ordered Cd$_{0.5}$Hg$_{0.5}$WO$_{4}$ in No. 3 was studied in PBEsol, where its volume equals 12.8 Å³ per atom. Within PET-OMat-S (machine-learned potential), In$_{3}$Sr$_{2}$As$_{3}$ in No. 99 is found to have an energy of formation of -0.46 eV per atom. VWN$_{2}$ in No. 194 (uniaxial [11-20] strain of +2.4%) was studied in PBE, where its lattice constant a equals 2.805 Å, its lattice constant c equals 11.10 Å, its density equals 11.38 g/cm³, its mean distance to the nearest neighbour equals 2.102 Å, its shortest distance from N to its first shell of neighbours equals 2.071 Å and its longest distance from N to its first shell of neighbours equals 2.201 Å. cubic cobalt(II,III) oxide (biaxially strained by +1.5% in the (001) plane) was studied in CHGNet 0.3.0 (machine-learned potential) (remark: without LO-TO splitting), where its top optical phonon equals 444 cm⁻¹. Measurements on unstrained Co3O4 (cubic spinel, Fd-3m) find a highest zone-centre phonon of 688 cm⁻¹ (powder, Raman spectroscopy).